First-principles data

| compound | symmetry | system | experiment | theory | remark | result |
|---|---|---|---|---|---|---|
| Sr2CuO2I | R-3m | -2.4% equibiaxial strain in (0001) | - | HSE06 hybrid DFT | - | atomic volume 23.3 A^3/atom |
| Ba3ScCo2O9 | P-3m1 | - | - | HSE06 hybrid DFT | doubtful: the run may have ended in a false, metastable or unconverged electronic or spin state | maximum spin magnetic moment on a single atom 1.227 μ_B |
| MgLaNi2Al2 | P-3m1 | - | - | HSE06 hybrid DFT | - | calculated E_gap 0.00 eV |
| ZrPd2RuSi4 | Pm | - | - | MACE-MPA-0 (machine-learned potential) | - | lowest optical-branch frequency at the BZ center (negative for an imaginary mode) 75.81 cm⁻¹ |
| COS | R3m | at 0.5 GPa | - | HSE06+D3 | - | relative change in volume ΔV/V0 -7.858 % |
| cubic perovskite potassium cadmium fluoride | - | - | KCdF3 (Pnma): volume 16.13 Å³/atom (diffraction) | DFT (PBEsol) | - | atomic volume 16.8 A^3/atom |
| LaLu2O4 | Cmcm | - | - | DFT (PBEsol) | - | θD^el 401.6 K |
| ordered MgSn0.75Ge0.25N2 | P1 | - | - | TPSS | - | average electron effective mass 0.17 m_e |
| InAl5P2As4 | Cm | - | - | PET-MAD-S 1.6 (machine-learned potential) | - | lowest optical-branch frequency at the BZ center (negative for an imaginary mode) 58.36 cm⁻¹ |
| HfRh5 | Cmmm | +1% biaxial strain in the (001) plane | - | PET-OMAD-S (machine-learned potential) | - | atomic volume 14.5 A^3/atom |
| ZrSeTe | I2_12_12_1 | - | - | GW (G0W0 from PBEsol) | - | calculated minimum direct energy gap 2.455 eV |
| MgMnO2 | P2_1/m | strained +1.5% in shear between [100] and [010] | - | DFT (PBEsol) | - | calculated minimum direct energy gap 1.250 eV |